Computed values

When unstrained TaCo2 (Fd-3m) is measured, the volume is 12.59 Å³/atom (diffraction).
Q: What does EAM (force field) give for TaCo2 (Fd-3m) (-1.5% uniaxial strain along [111])?
A: The volume is 13 Å³ per atom.

Q: What does DFT-LDA give for B2 CuZn (-0.75% biaxial strain in the (111) plane)?
A: The lowest optical phonon at the zone centre (negative if imaginary) is 233.9 cm⁻¹.

Q: What does DFT (PBEsol) give for Sr$_2$ZrO$_2$S$_2$ (I4/mmm)?
A: The transverse speed of sound in a polycrystal is 3.497 km/s and the elastic Debye temperature is 433.6 K.

Task: estimate the DFT (PBEsol) result for Fe$_2$CoPtNi$_2$ (P4mm) (remark: without LO-TO splitting).
Answer: highest zone-center phonon frequency 285 cm⁻¹

Q: What does MACE-MPA-0 (machine-learned potential) give for Mg$_3$Hg$_2$Se$_5$ (I-4m2)?
A: The lowest optical phonon at the zone centre (negative if imaginary) is 15.37 cm⁻¹.

Q: What does rev-vdW-DF2 give for Ge$_2$STe$_3$ (P-3m1) (on the lattice of Hf2STe3)?
A: The density of states within about 0.4 eV of the Fermi level is 0.628 states/eV per atom.

Task: estimate the r2SCAN+D3(BJ) result for TiRe$_2$S$_4$Se$_2$ (P3m1) (at 4 GPa).
Answer: lattice constant a 3.288 Å, lattice constant c 17.84 Å, density 7.021 g/cm³, mean distance to the nearest neighbour 2.422 Å, shortest distance from Se to its first shell of neighbours 2.501 Å and longest distance from Se to its first shell of neighbours 2.509 Å

Task: estimate the r2SCAN+rVV10 result for SrYFe$_2$O$_5$ (P4/mmm).
Answer: density of states within about 0.2 eV of the Fermi level 0.238 states/eV per atom, spin polarisation near the Fermi level -61.91 % and largest spin moment on one atom 3.625 μB

Q: What does DFT (PBEsol) give for GaVO4 (I41/a)?
A: The bulk modulus is 48 GPa.

Task: estimate the sX-LDA result for argyrodite Li$_6$PO$_5$Cl.
Answer: calculated band gap 6.8 eV

Experiment gives Cr2AlC (MAX phase, P63/mmc) a band gap of 0 eV (a metal, no gap).
Task: estimate the HSE06 hybrid DFT result for Cr$_2$AlC (R3m).
Answer: calculated band gap 0.0 eV

Q: What does r2SCAN meta-GGA give for ScAl3N4 (R3m) (-1.5% biaxial strain in the (11-20) plane)?
A: The volume is 11 Å³ per atom.

Task: estimate the PBEsol+SOC result for MnPd$_2$Pt$_9$ (P4/mmm).
Answer: density of states within about 0.4 eV of the Fermi level 1.233 states/eV per atom, largest spin moment on one atom 3.667 μB and largest orbital moment on one atom, in size 0.035 μB

Task: estimate the HSE06 hybrid DFT result for Pb$_2$Si$_5$C (P3m1) (on the lattice of Sn2Si5C).
Answer: calculated band gap 0.0 eV

Q: What does SG4 give for Hg2Tl4SeS (P2/m)?
A: The volume is 28 Å³ per atom.

Task: estimate the DFT (PBEsol) result for Ti2NbVO8 (P2/m) (+1.5% biaxial strain in the (001) plane, other dimensions held).
Answer: net magnetic moment 0.2 μB per atom

Task: estimate the GW (G₀W₀@r2SCAN) result for CdB$_2$O$_4$ (I4/m) (-1.2% uniaxial strain along [001]).
Answer: calculated smallest direct gap 5.903 eV

Task: estimate the SevenNet-l3i5 (machine-learned potential) result for BaNb$_4$O$_6$ (P4/mmm).
Answer: volume 14 Å³ per atom

Q: What does PET-OMAD-S (machine-learned potential) give for a two-dimensional structure of Ge$_2$SeTe (-0.75% biaxial strain in its plane)?
A: The lowest optical phonon at the zone centre (negative if imaginary) is 63.45 cm⁻¹.

Task: estimate the DD-r2SCANH result for C$_{22}$H$_{18}$O$_2$ (P-1) (at 0.5 GPa).
Answer: calculated band gap 4.4 eV

Task: estimate the DFT (PBEsol) result for AgInTeS (I2$_1$2$_1$2$_1$) (+2% uniaxial strain along [100]).
Answer: volume 28 Å³ per atom

Q: What does r2SCAN meta-GGA give for RuCu$_2$ (Cmcm)?
A: The formation energy is 0.3 eV per atom.

Q: What does DFT (PBEsol) give for SrCaNi$_8$Sn$_4$ (I422) (+2.4% biaxial strain in the (110) plane)?
A: The volume is 17 Å³ per atom.

Q: What does HSE06 hybrid DFT give for Nb2CoCu (I4/mmm) (-1.5% uniaxial strain along [110])?
A: The density of states within about 0.2 eV of the Fermi level is 0.690 states/eV per atom, the energy relative to the unstrained cell is 2.874 meV/atom and the uniaxial stress, positive in tension is -4.288 GPa.

Q: What does OFR2 give for Fe$_2$CoAlC (P4/mmm) (at 6 GPa)?
A: The net magnetic moment is 0.4 μB per atom.

Task: estimate the HSE06+D3 result for α-N (Pa-3) (at 1.5 GPa).
Answer: mean distance to the nearest neighbour 1.101 Å, shortest distance from N to its first shell of neighbours 1.101 Å and longest distance from N to its first shell of neighbours 1.101 Å

Task: estimate the r2SCAN meta-GGA result for SrYAuS$_3$ (C2/m).
Answer: lowest optical phonon at the zone centre (negative if imaginary) -118.1 cm⁻¹

Task: estimate the HSE06 hybrid DFT result for SrCuO$_2$ (Cmcm) (+2.25% shear strain between [001] and [100]).
Answer: density of states within about 0.2 eV of the Fermi level 0.107 states/eV per atom

Task: estimate the rev-vdW-DF2 result for Ta$_2$WTiSe$_8$ (P-6m2).
Answer: volume 22 Å³ per atom

Q: What does MACE-MPA-0 (machine-learned potential) give for M-fergusonite LuNbO$_4$ (+4.5% biaxial strain in the (001) plane, other dimensions held)?
A: The energy relative to the unstrained cell is 40.85 meV/atom and the mean in-plane stress, positive in tension is 10.42 GPa.

Q: What does DFT (PBEsol) give for PbGeAs2O8 (C2/m) (on the lattice of BaGeAs2O8)?
A: The elastic Debye temperature is 349.4 K.

Q: What does DFT (PBEsol) give for CuAgSi$_4$Sb$_6$ (Cm)?
A: The density of states within about 0.4 eV of the Fermi level is 0.201 states/eV per atom.